Simulation summary

- Ti2S in P63/mmc: MACE-MPA-0 (machine-learned potential) volume 16.1 Å³/atom; vs lab value: Ti2S (Pnnm): volume 14.72 Å³/atom (diffraction)